First-principles data

WC-type HfS (space group P-6m2)
functional: DFT (r2SCAN)
mean atomic volume: 17.2 Å3/atom

Cu2InAlO4 (space group C2/m, No. 12), +0.5% (010) biaxial strain
functional: DFT (PBEsol)
mean atomic volume: 11.9 Å3/atom

aktashite (Cu6Hg3As4S12), +0.5% [0001] uniaxial strain
functional: PET-MAD-S 1.6 (machine-learned potential)
mean atomic volume: 20.5 Å3/atom
experiment: unstrained Cu6Hg3As4S12 (R3): volume 20.31 Å³/atom (diffraction)

ZrMoTe4 (space group P-6m2, No. 187), +4.5% (0001) biaxial strain
functional: rev-vdW-DF2
mean atomic volume: 29.6 Å3/atom

Ti2AuCuSi4 (space group P-4m2, No. 115), pressurized to 15 GPa
functional: DFT (r2SCAN)
mean atomic volume: 13.2 Å3/atom

lithium bisulfide (space group Pmc21, No. 26)
functional: DFT (PBE)
mean atomic volume: 15.9 Å3/atom
experiment: volume 15.81 Å³/atom (diffraction)

TaVC2 (space group P4/mmm, No. 123)
functional: DFT (PBEsol)
mean atomic volume: 10.0 Å3/atom

Hg2SSe (space group Cm, No. 8)
functional: Stillinger-Weber (force field)
mean atomic volume: 26.6 Å3/atom

Hf3Nb3C4 (space group P3m1, No. 156), pressurized to 4 GPa
functional: MACE-MPA-0 (machine-learned potential)
mean atomic volume: 14.0 Å3/atom

BaHfGe2Cl (space group Cc), -1.2% uniaxial strain along [100]
functional: DFT (PBE)
mean atomic volume: 27.4 Å3/atom

ZnFe2Se4 (space group Fd-3m, No. 227), spin polarization neglected
functional: DFT-LDA
mean atomic volume: 17.6 Å3/atom

Nb3Sb (space group Pm-3n, No. 223), -1.6% [001] uniaxial strain
functional: DFT (PBE)
mean atomic volume: 18.3 Å3/atom
experiment: unstrained Nb3Sb (Pm-3n): volume 18.19 Å³/atom (diffraction)